Calculated properties

r2SCAN+rVV10 predicts that monoclinic Li2AlTeI3 (Cm) (remark: without LO-TO splitting) has a top optical phonon of 372 cm⁻¹.

DFT-r2SCAN predicts that Hf2CN (R-3m) has a density of 13.19 g/cm³, a cohesive energy of 7.84 eV/atom and a states at Fermi level of 0.22 per eV per atom.

r2SCAN+rVV10 gives monoclinic Tl4V2O6(OH)2·H2O (C2) an energy of formation of -1.57 eV per atom.

r2SCAN+rVV10 gives CdTe (P6422) an energy of formation of -0.45 eV per atom. Measurements on CdTe (zincblende, F-43m) find a formation enthalpy of -22.1 kcal/mol, or -0.479 eV/atom.

DFT-PBEsol predicts that hexagonal TiTaB4 (P6/mmm) has a resistivity at 300 K of a square wire 8 nm wide of 15.3 μΩ cm.

r2SCAN, averaged at 300 K predicts that trigonal CaSnTeO6 (P312) has a mean hole mass of 5.47 mₑ.

DFT-r2SCAN gives cubic ZrPtSi (F-43m) (temperature: 300) a lattice thermal conductivity in its best direction at 300 K by the Boltzmann equation in r2SCAN of 15.17 W/(m K), a lattice thermal conductivity in its worst direction at 300 K by the Boltzmann equation in r2SCAN of 15.17 W/(m K), a ratio of the best direction's lattice thermal conductivity to the worst's at 300 K by the Boltzmann equation in r2SCAN of 1.00, a mean lattice thermal conductivity with one isotope of each element at 300 K by the Boltzmann equation in r2SCAN of 15.52 W/(m K), a mean width of the phonons, as a share of their frequency, at 300 K by the Boltzmann equation in r2SCAN of 0.7 % and a share of the lattice thermal conductivity that is tunnelling between modes at 300 K by the Boltzmann equation in r2SCAN of 1 %.

r2SCAN+U predicts that 3R-CuCrO2 has an energy of formation of -1.75 eV per atom. When it is measured, the formation enthalpy is -670.8 kJ/mol (delafossite 3R, powder, 298 K, third-law analysis of literature emf data with measured heat capacity).

a learned potential, Reuss's bound at 300 K, on a structure that the potential relaxed and DFT didn't predicts that LaTc2BeSi2 (P4/mmm) has a Reuss bulk modulus at 300 K by a learned potential of 133.7 GPa.

DFT-r2SCAN predicts that KYSb4O12 (P-31m) has a density of 5.14 g/cm³, an energy above competing phases of -18 meV/atom and a cohesive energy of 4.71 eV/atom.

the Bethe-Salpeter equation (on r2SCAN's bands) gives monoclinic Ga2BAs3O12 (C2) (gap: G0W0) a binding energy of the lowest singlet exciton by the Bethe-Salpeter equation of 1.162 eV, a height of the first bright exciton above the lowest singlet of 428 meV, a separation of the lowest singlet from the first that isn't dark of 0.000 meV, a total oscillator strength of the first bright exciton of 0.12 per nm³, a best-polarised oscillator strength of the first bright exciton of 0.4 per nm³ and a height of the lowest singlet exciton above the lowest triplet of 401.1 meV.

DFT-r2SCAN predicts that Be4BN (I41/amd) has a net moment of 0.00 μB per atom.

a learned potential predicts that trigonal PdCu2H2 (P-3m1) (pair: Cu Pd) has a cost of the cheapest exchange of two atoms by a learned potential, in cells that it relaxed and DFT didn't of -0.45 eV and a height of the lowest other order in the smallest cells, or in any if it lies clearly below the crystal, by a learned potential, in cells that it relaxed and DFT didn't of -40 meV per atom.

DFT-r2SCAN predicts that monoclinic AgCrGeS4 (P2/m) has a density of 4.09 g/cm³ and a cohesive energy of 3.69 eV/atom.

DFT-r2SCAN gives monoclinic Ti3O4(OH)4 (C2) a volume of 8.8 Å³ per atom.

PBE0 gives trigonal Li2Si3B2O10 (P3121) an energy of formation of -2.69 eV per atom.

DFT-HSE06 gives CaCO3 (P6322) a calculated band gap of 6.36 eV.

Boltzmann equation in PET-OMAD (on a structure that the potential relaxed and DFT didn't) predicts that Sr3Be2P2F4 (I4/mmm) (temperature: 300) has a mean lattice thermal conductivity at 300 K by the Boltzmann equation in a learned potential of 6.10 W/(m K), a lattice thermal conductivity in its best direction at 300 K by the Boltzmann equation in a learned potential of 8.00 W/(m K), a lattice thermal conductivity in its worst direction at 300 K by the Boltzmann equation in a learned potential of 2.40 W/(m K), a ratio of the best direction's lattice thermal conductivity to the worst's at 300 K by the Boltzmann equation in a learned potential of 3.38, a mean lattice thermal conductivity with one isotope of each element at 300 K by the Boltzmann equation in a learned potential of 6.20 W/(m K) and a mean width of the phonons, as a share of their frequency, at 300 K by the Boltzmann equation in a learned potential of 1.7 %.

DFT-HSE06 gives CdInPS (Pmn21) a net moment of 0.00 μB per atom.

r2SCAN, on the structure from r2SCAN+rVV10, of the electrons alone, at long wavelengths gives orthorhombic CdAsP (I212121) a refractive index in r2SCAN of 3.333 and a birefringence in r2SCAN of 0.425.

DFT-HSE06 gives rhombohedral Ca2Sn3Te5 (R-3m) a calculated band gap of 0.79 eV.

r2SCAN+rVV10 gives Li2WO4-IV (C2/c) an energy of formation of -2.42 eV per atom. When Li2WO4 (R-3) is measured, the formation enthalpy is -1603 kJ/mol.

DFT-r2SCAN gives monoclinic NdTiO2N (P21/c) (without spin polarization) a volume of 12.0 Å³ per atom.

r2SCAN+rVV10 gives tetragonal CrSeBr (P42/mmc) an energy of formation of -0.93 eV per atom.